Simulation summary

crystal & space group & system & expt. & theory & volume per atom [A^3/atom] \\
\hline
beta-thorium orthosilicate & - & - & volume 12.34 Å³/atom (100 K, diffraction) & r2SCAN meta-GGA & 12.4 \\
Ta3PtGe2C & Fd-3m & - & - & r2SCAN meta-GGA & 14.5 \\
layered lithium cobaltate & #166 & - & volume 8.06 Å³/atom (diffraction) & r²SCAN+U & 8.0 \\
CsAsS6 & Pmn21 & no spin & - & r²SCAN+rVV10 & 28.6 \\
monoclinic AgIn$_8$Ga$_7$Al$_{16}$O$_{48}$ & #3 & no spin & - & HSE06 hybrid DFT & 11.6 \\
hexagonal ZrPtGe & #187 & - & ZrPtGe (Pnma): volume 16.91 Å³/atom (295 K, diffraction) & r2SCAN meta-GGA & 20.2 \\
tetragonal CuScTi$_2$S$_6$ & #141 & - & - & r2SCAN meta-GGA & 19.3 \\
monoclinic MoB$_2$O$_6$ & #13 & - & - & r²SCAN+U+rVV10 & 10.9 \\
hexagonal Ca$_2$Mo$_3$O$_8$ & #186 & - & - & r2SCAN meta-GGA & 12.6 \\
trigonal CaLuHfN$_3$ & #151 & - & - & r2SCAN meta-GGA & 13.1 \\
hexagonal Pt$_6$AlSn$_5$ & #189 & - & - & r2SCAN meta-GGA & 19.7 \\
trigonal Ti$_{30}$N$_{31}$ & #156 & - & - & r2SCAN meta-GGA & 9.5 \\